{"formula": "Te₅Se(100) surface", "sg": "C2", "case": "17.5 Å thin film", "xc": "HSE06@PBE", "E_vac − E_CBM [eV]": 4.6}
{"formula": "InGaAlAs₃", "sg": "P1", "case": "neutral v_Al defect (site 2 of 2), relative to the pure elements, supercell of 24 atoms", "xc": "LDA", "remark": "doubtful: it includes the strain energy of another functional's geometry", "energy of formation [eV]": 3.6}
{"formula": "HfTi₂N₃(101̄0) surface", "sg": "P3̄m1", "case": "5.3 Å thin film", "xc": "LDA", "remark": "doubtful: it includes the strain energy of another functional's geometry", "surface energy σ [J/m^2]": 3.4}
{"formula": "rutile VO2", "sg": "P42/mnm", "case": "(100) surface, 9.1 Å film", "xc": "PET-OMat-S (machine-learned potential)", "surface energy σ [J/m^2]": 1.0}
{"formula": "MgPbSn₂O₆", "sg": "R3", "case": "Cl_O defect (3-fold site), sublattice concentration 1/18", "xc": "PBEsol", "remark": "doubtful: it includes the strain energy of another functional's geometry", "substitutional energy [eV]": 2.6}
{"formula": "InN(112̄0) surface", "case": "10.7 Å thin film", "xc": "PBEsol", "remark": "doubtful: it includes the strain energy of another functional's geometry", "surface energy σ [J/m^2]": 1.4}
{"formula": "Sc3In2AlN6", "sg": "C2/m", "case": "(100) surface, 20.3 Å film", "xc": "PBE", "surface energy σ [J/m^2]": 0.7}
{"formula": "monoclinic CoGe(100) surface", "case": "5.8 Å thin film", "xc": "PBE", "surface energy σ [J/m^2]": 1.7}
{"formula": "Mg₃Zn₅S₈", "sg": "Pm", "case": "neutral v_S defect (site 6 of 8), 32 atoms per supercell", "xc": "PBEsol", "theoretical maximum gap around the Fermi energy [eV]": 1.475, "theoretical energy gap between occupied and unoccupied states [eV]": 1.475}
{"formula": "TaNbAsP(010) surface", "sg": "Imm2", "case": "6.8 Å thin film", "xc": "PW91", "DOS within ~0.2 eV of E_F [states/eV per atom]": 0.648}
{"formula": "InGaB₆N₄P₄", "sg": "Cm", "xc": "r²SCAN", "cell volume per atom [Å³ per atom]": 12}
{"formula": "Co₂PdPt₃Ni₂", "sg": "Amm2", "xc": "PET-OMat-S (machine-learned potential)", "heat of formation [eV/atom]": -0.1}
{"formula": "PtAgCuIn", "sg": "Pmmm", "xc": "WC", "DOS within ~0.4 eV of E_F [states/eV per atom]": 0.363}
{"formula": "CdZnO2", "sg": "P3m1", "case": "N substituting for O (site 2 of 8), 12.5% N", "xc": "r²SCAN", "a [angstrom]": 3.373, "lattice parameter c [angstrom]": 22.81, "mean distance between the dopant and its 4 nearest neighbours [angstrom]": 2.020, "relative variation of the volume per atom [%]": -0.166}
{"formula": "MoTeSe", "case": "ultrathin sheet", "xc": "HSE06@PBE", "E_vac − E_CBM [eV]": 3.5}
{"formula": "Hf₄ZrN₅(010) surface", "sg": "Immm", "case": "9.0 Å thin film", "xc": "r²SCAN", "DOS within ~0.2 eV of E_F [states/eV per atom]": 0.414}
{"formula": "2H-TaS2", "sg": "P63/mmc", "case": "sheet, 2 layers", "xc": "r²SCAN+D3(BJ)", "DOS within ~0.2 eV of E_F [states/eV per atom]": 0.760}
{"formula": "Mg₄SSe₃(112̄0) surface", "sg": "P6̄m2", "case": "6.7 Å thin film", "xc": "r²SCAN", "surface energy σ [J/m^2]": 0.5}
{"formula": "TiN", "case": "neutral Hᵢ defect, 32-atom simulation cell, Ti-rich chemical potentials", "xc": "PBE", "energy of formation [eV]": 2.4}
{"formula": "InGaAl₂N₄(010) surface", "sg": "Cm", "case": "8.1 Å thin film", "xc": "LDA", "remark": "doubtful: it includes the strain energy of another functional's geometry", "surface energy σ [J/m^2]": 2.1}
{"formula": "corundum-type In2O3", "sg": "R-3c", "case": "(0001) surface, 4.9 Å film", "xc": "PBEsol", "ionization energy [eV]": 5.7, "experimental value": "In2O3 (Ia-3): ionisation energy = 8.15 eV"}
{"formula": "Ge₂Si", "sg": "P3m1", "case": "neutral v_Si defect (site 2 of 4), 36 atoms per supercell", "xc": "LDA", "remark": "doubtful", "net spin magnetisation per cell [μB]": 0.247, "largest on-site spin moment [μB]": 0.041}
{"formula": "Na2GeO3", "sg": "Cmc21", "xc": "PBEsol", "heat of formation [eV/atom]": -1.9}
{"formula": "La₂Co₂O₃Se₂", "sg": "I4/mmm", "xc": "PET-OMat-S (machine-learned potential)", "remark": "not the ground state", "cell volume per atom [Å³ per atom]": 17, "experimental value": "volume = 16.95 Å³/atom (diffraction)"}
{"formula": "Ti₂CN(101̄0) surface", "sg": "R3̄m", "case": "5.2 Å thin film", "xc": "PBEsol", "E_vac − E_F [eV]": 4.0}
{"formula": "Zr₃N₂(0001) surface", "sg": "R3̄c", "case": "5.2 Å thin film", "xc": "r²SCAN", "DOS within ~0.2 eV of E_F [states/eV per atom]": 0.948}
{"formula": "Al2CTe", "sg": "R3m", "case": "(11-20) surface, 9.0 Å film", "xc": "r²SCAN+SOC", "remark": "doubtful: it includes the strain energy of another functional's geometry", "surface energy σ [J/m^2]": 0.4}
{"formula": "antifluorite K₂O", "case": "neutral v_O defect, 48-atom simulation cell, K-rich chemical potentials", "xc": "PBE", "remark": "doubtful: it includes the strain energy of another functional's geometry", "energy of formation [eV]": 1.6}
{"formula": "MgZn₃S₄", "sg": "Pmm2", "case": "P_S defect (next to 2 Mg and 2 Zn), +3% equibiaxial strain parallel to (001), P doping level 6.25%", "xc": "RPBE", "remark": "doubtful", "theoretical maximum gap around the Fermi energy [eV]": 1.751, "experimental value": "Zn0.75Mg0.25S (alloy, P63mc): band gap = 3.95 eV (film, 300 K, optical transmission)"}
{"formula": "zinc-blende BN(110) surface", "case": "6.4 Å thin film", "xc": "RPBE", "ionization energy [eV]": 6.4}
{"formula": "CaCu5-type YNi₅", "case": "neutral v_Ni defect (8-fold site), 36-atom simulation cell, Ni-rich chemical potentials", "xc": "r²SCAN", "remark": "doubtful: it includes the strain energy of another functional's geometry", "energy of formation [eV]": 2.0}
{"formula": "TaNb₅N₆", "sg": "P6̄2m", "xc": "MACE-MPA-0 (machine-learned potential)", "heat of formation [eV/atom]": -1.1}